{"formula": "δ-bismuth triborate", "xc": "DFT-HSE06", "calculated Eg [eV]": 5.39, "experimental value": "BiB3O6 (C2): band gap = 4.55 eV (single crystal)"}
{"formula": "LiMg4Zn2AlTe8", "sg": "I-4m2", "xc": "DFT-HSE06", "calculated Eg [eV]": 1.97}
{"formula": "triclinic palladium hafnium zirconium oxide PdHf₄Zr₃O₁₆", "sg": "P1", "xc": "DFT-HSE06", "calculated Eg [eV]": 3.22}
{"formula": "tetragonal aluminum chromium oxide AlCr₂O₆", "sg": "P4₂/mnm", "xc": "DFT-r2SCAN", "calculated Eg [eV]": 0.00}
{"formula": "rhombohedral cerium yttrium uranium oxide Ce₂Y₂UO₁₀", "sg": "R3̄m", "xc": "DFT-HSE06", "calculated Eg [eV]": 2.97}
{"formula": "monoclinic vanadium fluoride V₂F₉", "sg": "P2₁/c", "xc": "r2SCAN+rVV10", "calculated Eg [eV]": 1.52}
{"formula": "triclinic yttrium copper beryllium oxide Y₇Cu₁₆BeO₃₂", "sg": "P1", "xc": "DFT-HSE06", "calculated Eg [eV]": 1.78}
{"formula": "monoclinic CsAsSe₂", "sg": "P2₁/c", "case": "start: r²SCAN", "xc": "GW (G0W0 from r2SCAN)", "calculated Eg [eV]": 2.90}